Calculated properties

DD-PBE0 predicts that lithium thallium aluminum selenide (Li$_2$TlAlSe$_4$) (I$\bar{4}$) (ε$_{biax}$ = -3% in the (001) plane, all other strains zero) has a theoretical band-gap energy of 2.59 eV.

r2SCAN predicts that platinum germanide (Pt$_5$Ge) (C2/m) has a minimum optical phonon frequency ω$_{min}$ at the Γ point (imaginary modes negative) of 16.22 1/cm.

SevenNet-0 (machine-learned potential) predicts that Hg$_2$Zn$_4$S$_3$Se$_3$ (P3m1) has a minimum optical phonon frequency ω$_{min}$ at the Γ point (imaginary modes negative) of 21.51 1/cm.

PBEsol gives ordered Li$_2$ZrSe$_{1.5}$S$_{1.5}$ (Cm) a formation energy from the elements of -1.37 eV atom⁻¹.

PET-OMAD-S+D3(BJ) (machine-learned potential) gives ordered Hf$_{0.5}$Zr$_{0.5}$Se$_5$ (Amm2) a Hill shear modulus of 18.70 GPa, a modulus of elasticity (Hill average) of 48.22 GPa, a max. Γ phonon freq. (computed cell) of 299.3 1/cm, an energy relative to the composition-weighted average of ZrSe$_5$ and HfSe$_5$ in their Cmcm forms of -0.084 meV/atom and a Poisson's ratio from the Hill-averaged bulk and shear moduli of 0.289.

PET-OMat-S (machine-learned potential) gives Al5PBi2Sb2 (R3m) (+0.8% biaxial strain in the (0001) plane) a minimum optical phonon frequency ω$_{min}$ at the Γ point (imaginary modes negative) of 29.72 1/cm.

LDA gives magnesium zinc iodide (Mg$_2$ZnI$_6$) (C2/m) (remark: doubtful) a directional harmonic mean hole mass ⟨1/m$_h$*⟩⁻¹ of 0.674 m_e.

PET-MAD-S 1.6+D3(BJ) (machine-learned potential) predicts that ordered Cs$_{0.2}$K$_{0.8}$F (C2/m) has an elastic Debye temperature θ$_D$ of 269.1 K.

PET-OMAD-S (machine-learned potential) gives intermetallic Mg$_3$YZn$_4$ (P4/mmm) a minimum optical phonon frequency ω$_{min}$ at the Γ point (imaginary modes negative) of 40.10 1/cm.

PBEsol gives intermetallic RuAgZn$_2$ (Fm$\bar{3}$m) an elastic modulus C$_{44}$ of 97.34 GPa, a free-carrier plasma energy averaged over all directions of 4.856 eV, a directionally averaged resistivity–mean free path product of 14.70 10⁻¹⁶ Ω m², a Poisson's ratio from the Hill-averaged bulk and shear moduli of 0.331, a polycrystalline longitudinal elastic wave velocity v$_l$ of 4.955 km/s and an isotropic aggregate V$_S$ of 2.489 km/s.

mBEEF predicts that intermetallic Au$_2$Sn (I4/mmm) has a formation energy from the elements of -0.14 eV atom⁻¹.

HSE06 predicts that europium ruthenium iridium germanide (EuRuIrGe$_2$) (F222) has a theoretical band-gap energy of 0.00 eV.

SG4 gives CsRb2As (Fm-3m) an elastic modulus C$_{44}$ of 10.56 GPa, a Poisson's ratio from the Hill-averaged bulk and shear moduli of 0.280, a polycrystalline longitudinal elastic wave velocity v$_l$ of 2.332 km/s, an isotropic aggregate V$_S$ of 1.290 km/s and an elastic Debye temperature θ$_D$ of 126.9 K.

r2SCAN gives ordered Mg$_{0.5}$Hg$_{0.5}$O (R$\bar{3}$m) a unit-cell edge length a of 3.199 angstrom, a c lattice constant of 18.04 angstrom, a density of 8.002 g/cm³ and an average nearest-neighbor distance of 2.011 angstrom.

r2SCAN gives calcium copper phosphide (CaCuP) (P6$_3$/mmc) a unit-cell edge length a of 4.011 angstrom, a c lattice constant of 7.892 angstrom, a density of 4.066 g/cm³ and an average nearest-neighbor distance of 2.558 angstrom. Measurements on it find a = 4.056, c = 7.805 Å (powder XRD).

r2SCAN gives Ag$_2$SiTeO$_6$ (R3) (remark: doubtful) a relative permittivity ε$_r$ (electronic contribution, averaged over directions) of 4.151 and a mean long-wavelength refractive index of 2.038.